According to PET-MAD-S 1.6 (machine-learned potential), Zr3HfN4 [P4/mmm] ((001) plane strained biaxially by -1.2%) has an E_strain of 6.097 meV per atom and a mean biaxial stress (tension positive) of -6.981 GPa.

According to PBEsol, MnCrB8 [C2/m] (ε_biax = +1.5% in the (001) plane, all other strains zero) has an average nearest-neighbor distance of 1.801 angstrom, a smallest first-neighbour distance of boron of 1.729 angstrom and a maximum first-shell bond length around boron of 2.221 angstrom.

According to r2SCAN, ScInN2 [P4/mmm] (+0.5% uniaxial strain along [110]) has a volume of 12 A^3/atom.

According to MACE-MPA-0+D3(BJ) (machine-learned potential), Na2S [Pnma] has a formation energy per atom of -1.2 eV per atom. When Na2S (cubic, Fm-3m) is measured, the formation enthalpy is -372 kJ/mol, or -1.29 eV/atom (298 K).

According to PBE, Al5Cr [P6_322] ((0001) plane strained biaxially by -1.5%) has a strain component in the direction normal to (0001) of 0.636 %.

According to rev-vdW-DF2, PbZnS2 [P4mm] (at 3 GPa) has a volume change of -6.030 %.

At the PET-OMat-S (machine-learned potential) level, orthorhombic ZnSnN2 [Pna21] shows a formation energy per atom of 0.0 eV per atom.

At the PBEsol level, MgSO [R3m] ((0001) plane strained biaxially by -0.8%) shows an E_strain of 1.007 meV per atom and a mean biaxial stress (tension positive) of -1.212 GPa.

At the CHGNet 0.3.0 (machine-learned potential) level, ZnCdMgO3 [P3m1] (uniaxially strained by +1.5% along [1-100], zero transverse strain) (remark: without LO-TO splitting) shows a highest-frequency Γ mode without LO–TO splitting of 522 cm-1.

At the PBEsol level, wurtzite CdTe [P63mc] shows a volume of 34 A^3/atom. Measurements on CdTe (F-43m) find a volume of 34.01 Å³/atom (diffraction).

At the MACE-MPA-0 (machine-learned potential) level, InPb2N [P63/mmc] shows a compression modulus of 35 GPa.

At the PBEsol level, SnTiBa2O6 [Fm-3m] (remark: doubtful) shows a lowest optical-branch frequency at the BZ center (negative for an imaginary mode) of 122.5 cm-1.

According to PET-OMat-S (machine-learned potential), 4H-SiC ((0001) plane strained biaxially by +2.25%) has an E_strain of 18.13 meV per atom and a mean biaxial stress (tension positive) of 11.70 GPa.

At the PBEsol level, Zn2Mg2S3Se [P3m1] shows a volumetric mass density of 3.402 g cm⁻³, an average nearest-neighbor distance of 2.379 angstrom, an a-axis lattice constant of 3.924 angstrom, a c of 12.98 angstrom and a mean Mg-site bond distance (CN = 4) of 2.469 angstrom.

At the r2SCAN level, TiHf3O8 [P-43m] (remark: without LO-TO splitting) shows a highest-frequency Γ mode without LO–TO splitting of 749 cm-1.

According to MACE-MPA-0 (machine-learned potential), CdAu2Ru2Ge [P-6m2] has a C44 of 15.97 GPa, a polycrystalline Poisson's ratio ν (Hill average) of 0.403, a vL (polycrystal) of 3.888 km s⁻¹, a transverse acoustic velocity vT in polycrystalline form of 1.569 km s⁻¹ and an elastic-constant Debye temperature TD of 208.3 K.

According to PBEsol, a 2D form of InBiSe2Te (remark: doubtful) has an ionisation energy of 5.9 eV.

According to r2SCAN, InYN2 [C2/m] (C2/m-type ordering) (remark: doubtful: it includes the strain energy of another functional's geometry) has a relative energy vs. Cm ordering of 16.50 meV per atom.

According to PBEsol, NbBiLi2O6 [R-3] has an average electron effective mass of 0.69 m₀.

At the PBEsol level, TaSb2VO10 [Amm2] ((010) plane strained biaxially by +0.75%) shows a maximum first-shell bond length around antimony of 2.012 angstrom and a strain component in the direction normal to (010) of -0.189 %.

At the HSE06 level, cubic SnBaO3 [Pm-3m] shows a computed band-gap energy of 2.1 eV. Experimentally, it has a band gap of 2.99 eV (cubic perovskite, single crystal, 300 K, optical absorption).

At the PBE+D3(BJ) level, BiIn [P4/nmm] shows a volume of 30 A^3/atom. In experiments on it, the volume is 29.88 Å³/atom (diffraction).

At the r²SCAN+SOC level, AlSb [F-43m] (ε_biax = +3% in the (111) plane, all other strains zero) shows a computed lowest direct bandgap of 1.206 eV. Experimentally, unstrained AlSb (zincblende, F-43m) has a smallest direct gap of 2.22 eV (298 K, electroreflectance).

According to Tersoff (force field), wurtzite GaAs (uniaxial [11-20] strain of +2.4%) has an E_strain of 3.807 meV per atom and a stress along the uniaxial loading direction (positive for tension) of 2.208 GPa.

At the r2SCAN level, hexagonal close-packed Tl shows a DOS within ~0.2 eV of EF of 0.431 states/eV per atom and a mean carrier speed at the Fermi energy of 11.10 10⁵ m/s.

According to PBE, SnHfSi2O8 [Pm] has a computed lowest direct bandgap of 2.458 eV.

At the MACE-MPA-0 (machine-learned potential) level, SnSiC2 [P3m1] shows a C44 of 66.27 GPa, a polycrystalline Poisson's ratio ν (Hill average) of 0.280, a theoretical Vickers hardness (Hv, empirical model) of 12.60 GPa, a vL (polycrystal) of 7.194 km s⁻¹, a transverse acoustic velocity vT in polycrystalline form of 3.980 km s⁻¹ and an elastic-constant Debye temperature TD of 555.0 K.

According to PBEsol, YErV2O8 [I-4] has a volume of 12 A^3/atom.

At the PBE+D3(BJ) level, Al3PAs2 [P3m1] shows a transverse acoustic velocity vT in polycrystalline form of 3.643 km s⁻¹ and an elastic-constant Debye temperature TD of 430.6 K.

At the PBE+rVV10L level, PdPtFe [Imm2] shows a DOS within ~0.2 eV of EF of 0.717 states/eV per atom, a mean carrier speed at the Fermi energy of 4.107 10⁵ m/s, a degree of spin polarisation around EF of -37.39 % and a maximum spin magnetic moment on a single atom of 3.098 μ_B.

According to vdW-DF2, Ba3TiO5 [I4/mcm] (-1% biaxial strain in the (110) plane) has a computed lowest direct bandgap of 2.778 eV.

At the rev-vdW-DF2 level, GaBNP [P3m1] (at 0.5 GPa) shows a volume of 13 A^3/atom.